Computed values

Crystal; Space group; Case; experiment; Theory; Atomic volume [Å3/atom]
monoclinic AlGeO3; C2/m; -; -; r²SCAN0; 10.4
tetragonal ordered In0.2Al0.8N; I-4; -; -; r²SCAN+rVV10; 11.2
monoclinic KNaTiCl6; P2_1; -; -; r²SCAN+U+rVV10; 24.7
orthorhombic MgFe2PdO6; Pna2_1; -; -; r²SCAN+U; 11.0
monoclinic ZnInAlAs2Se; Cm; -; -; HSE; 24.8
LuCl; P-6m2; -; -; r²SCAN; 21.2
tetragonal VCu5AgBe3; P4mm; -; -; r²SCAN; 11.2
cubic Cu3WO6; Ia-3; -; Cu3WO6 (Pa-3): volume = 11.75 Å³/atom (diffraction); r²SCAN+U; 10.9
rhombohedral Cu5Zn4Al; R-3m; -; -; r²SCAN; 12.5
MgNi4As2; P42/mnm; -; -; r²SCAN; 13.3
orthorhombic ZrNb5InSb; Pmm2; -; -; r²SCAN+rVV10; 19.0
orthorhombic Cs2CuSbSe4; Fddd; -; -; r²SCAN; 35.9
ScSbSe3; Pnma; -; -; HSE; 27.2
Th4C3As; R-3m; -; -; GGA-PBEsol; 20.5
orthorhombic LiIn2GeSb; I2_12_12_1; NSP calculation; -; r²SCAN; 26.8
cubic ordered Hf0.5Ti0.5Nb; F-43m; -; -; r²SCAN; 18.9
tetragonal TlZn3O4; I-42m; -; -; r²SCAN; 13.5
Sc3ZnO; Pm-3m; -; -; r²SCAN; 16.4
Li3AlAs2; I-42d; -; -; r²SCAN; 17.7
trigonal MoBe2C2; P-3m1; -; -; r²SCAN+rVV10; 8.2
rhombohedral ordered Cs0.75Rb1.25SeHI; R3m; -; -; r²SCAN+rVV10; 38.4
AcTaO4; Cmc21; -; -; r²SCAN; 14.2
Ra6IrAg; R3; -; -; r²SCAN; 58.0
hexagonal TaAlB4; P6/mmm; -; -; r²SCAN+rVV10; 8.8
monoclinic GdMo5O8; P2_1/c; -; -; r²SCAN+U; 12.7
Mg2SnS4; Cmmm; -; -; r²SCAN+rVV10; 20.1
tetragonal CuAlOTe; P4/nmm; -; -; r²SCAN+rVV10; 15.6
tetragonal MgAu2O4; I4_1/a; -; -; HSE; 11.9
monoclinic La4GaTe3; P2/c; -; -; r²SCAN+rVV10; 33.5
orthorhombic Ti2TeO6; Pbcn; -; -; HSE; 11.7
monoclinic CsZnGaTe3; C2/c; -; -; r²SCAN; 36.4
In4Sb3As; P-43m; -; -; r²SCAN+rVV10; 33.0